Simulation summary

Within r2SCAN, SrTaAsO6 in P-6c2 is found to have a calculated energy gap of 3.19 eV.

NaYS2 (sodium yttrium sulfide) in P6_3mc was studied in HSE06, where its net spin moment equals 0.00 μB per atom.

Within r2SCAN, Fe5Si3 in P6_3/mcm is found to have a net spin moment of 0.00 μB per atom. Experiment gives it a saturation moment per atom of 0.606 μB (D8_8 (Mn5Si3 type), 0 K).

Li4PrZnSb3 in R3m was studied in r2SCAN, where its mean atomic volume equals 22.9 Å³/atom.

Within r2SCAN+D4, AsBr3Cl14 in R3 is found to have a mass per unit volume of 2.62 g/cm^3.

RbCoF4 in Aem2 was studied in r2SCAN+U, where its mean atomic volume equals 15.4 Å³/atom.

Within r2SCAN, RuSi4P4 in P1 is found to have a ΔEf of -0.24 eV/atom.

Within PBE, Dy2Ir5B2 in R-3m is found to have a mean atomic volume of 15.2 Å³/atom.

CaFeO3 (calcium ferrate(IV)) in P2_1/c was studied in HSE06, where its ΔEf equals -2.06 eV/atom.

Within PBE, La2GeTe in R-3m is found to have a calculated energy gap of 0.00 eV.

Within PBE, MgSeO3 (magnesium selenite) in P2_13 is found to have a calculated direct band gap of 4.36 eV.

MnAuSn2 in P-3m1 was studied in r2SCAN, where its net spin moment equals 0.00 μB per atom.

Li3TaS4 in P-43m was studied in r2SCAN, where its mass per unit volume equals 2.45 g/cm^3 and its atomization energy per atom equals 4.40 eV/atom.

Within r2SCAN, ScMgIn in F-43m is found to have a mean atomic volume of 26.0 Å³/atom.

Within r2SCAN+D4, NO2 (nitrogen dioxide) in P6_3mc is found to have a mass per unit volume of 1.97 g/cm^3 and an E_compound − E_competing phases of 110 meV/atom. Measurements on NO2 (solid, Im-3) find a density of 1.979 g/cm³ (78 K).

Within r2SCAN+U, LiGeBO4 in I-4 is found to have a ΔEf of -2.34 eV/atom.

Within DD-RSH-CAM with spin-orbit coupling, Rb2MgH4 in Pnma is found to have a calculated DD-RSH-CAM minimum direct gap minus fundamental gap of 0.03 eV.

Within HSE06, paraelectric antimony sulfide iodide is found to have a calculated energy gap of 2.29 eV. Experimentally, it has a band gap of 1.89 eV (paraelectric orthorhombic Pnma, single crystal, 300 K, optical absorption spectroscopy).

Within r2SCAN+rVV10, GeSe (germanium monoselenide) in Cmcm is found to have a calculated energy gap of 0.51 eV. In the lab, GeSe (Pnma) shows a band gap of 1.0 eV (single crystal, optical absorption).

MgSnF4 in P63mc was studied in PBE, where its ΔEf equals -2.83 eV/atom.

ScNiB in Pnma was studied in r2SCAN, where its net spin moment equals 0.00 μB per atom.

Within r2SCANh, BaAl4S7 in Fmm2 is found to have a calculated direct band gap of 3.89 eV, a mass per unit volume of 2.85 g/cm^3 and an E_compound − E_competing phases of 9 meV/atom.

Within r2SCAN+D4, (AsBr3)2(As4O4S2) in C2 is found to have a mean atomic volume of 29.2 Å³/atom.

Within r2SCAN+rVV10, UO3 (uranium(VI) oxide) in P2_12_12_1 is found to have a net spin moment of 0.00 μB per atom.